Computed values

Q: What does rigid-ion Morse (force field) give for Sc2O3 [R-3c]?
A: The volume is 12 Å³ per atom.
In the lab, Sc2O3 (Ia-3) shows a volume of 11.89 Å³/atom (296 K, diffraction).

Task: estimate the GGA-PBEsol result for MgCdSnPbS4 [I-4].
Answer: mean electron mass 0.51 electron masses

Q: What does rMS-RPBEl give for triclinic Al4PdAg3Mg2 [P1] ([100] axis strained uniaxially by +2.4%)?
A: The density of states within about 0.2 eV of the Fermi level is 0.286 states/eV per atom.

Q: What does GGA-PBEsol give for RhCo6Pt [P-6m2]?
A: The lowest optical phonon at the zone centre (negative if imaginary) is 101.6 cm⁻¹.